DFT results

According to EAM (force field), Mo (Im-3m, No. 229) ((001)-plane biaxial strain: +0.75%) has a volume per atom of 16 Å3/atom. As measured, unstrained Mo (Im-3m) has a volume of 15.57 Å³/atom (diffraction).
According to GFN1-xTB (tight binding), W$_{2}$MoS$_{3}$Se$_{3}$ (Cm, No. 8) ((001)-plane biaxial strain: -1.5%) has a volume per atom of 18 Å3/atom.
At the r²SCAN level, rocksalt InSb (Fm-3m, No. 225) shows a volume per atom of 28 Å3/atom. Experiment gives InSb (F-43m) a volume of 33.98 Å³/atom (diffraction).
According to PBE, cubic perovskite RbNiF$_{3}$ has a volume per atom of 14 Å3/atom. In the lab, RbNiF3 (P63/mmc) shows a volume of 14.10 Å³/atom (diffraction).
According to MACE-MPA-0 (machine-learned potential), ordered CuS$_{0.5}$Se$_{0.5}$ (P-6m2, No. 187) (remark: doubtful: it relaxed to a cell whose proportions differ from the given one's by over 8%) has a volume per atom of 16 Å3/atom.
At the PET-OMat-S+D3(BJ) (machine-learned potential) level, LiOH (P4/nmm) (-1% biaxial strain in the (001) plane) shows a volume per atom of 8 Å3/atom. Measurements on unstrained LiOH (P4/nmm) find a volume of 9.08 Å³/atom (diffraction).
According to LDA, Ga4NAs3 (Cmmm) has a volume per atom of 16 Å3/atom.
According to r²SCAN+rVV10, Bi2Te3 (Pnma) has a volume per atom of 35 Å3/atom. In the lab, Bi2Te3 (R-3m) shows a volume of 33.95 Å³/atom (diffraction).
According to PBE, Zr$_{8}$FeCo$_{3}$ (C222, No. 21) has a volume per atom of 19 Å3/atom.
At the PBEsol level, filled skutterudite LaFe$_{4}$P$_{12}$ ((001)-plane biaxial strain: -1%) shows a volume per atom of 13 Å3/atom. Measurements on unstrained LaFe4P12 (Im-3) find a volume of 14.13 Å³/atom (diffraction).
At the PET-MAD-S 1.6 (machine-learned potential) level, Sc$_{2}$GaN$_{3}$ (Pm, No. 6) shows a volume per atom of 13 Å3/atom.
At the r²SCAN level, MgZnO2 (P3m1) shows a volume per atom of 12 Å3/atom.
According to PBE, ordered Sc$_{0.25}$In$_{0.25}$Al$_{0.5}$N (Pm, No. 6) (+1.2% uniaxial strain parallel to [010]) has a volume per atom of 13 Å3/atom.
According to PBE, face-centered cubic Pt has a volume per atom of 16 Å3/atom. In experiments on it, the volume is 15.09 Å³/atom (diffraction).
At the r²SCAN level, K$_{2}$AgSbBr$_{6}$ (Fm-3m, No. 225) (at 3 GPa) shows a volume per atom of 31 Å3/atom.
According to revPBE, Ni (Fm-3m) has a volume per atom of 11 Å3/atom. Experimentally, Ni (Fm-3m) has a volume of 10.94 Å³/atom (293 K, diffraction).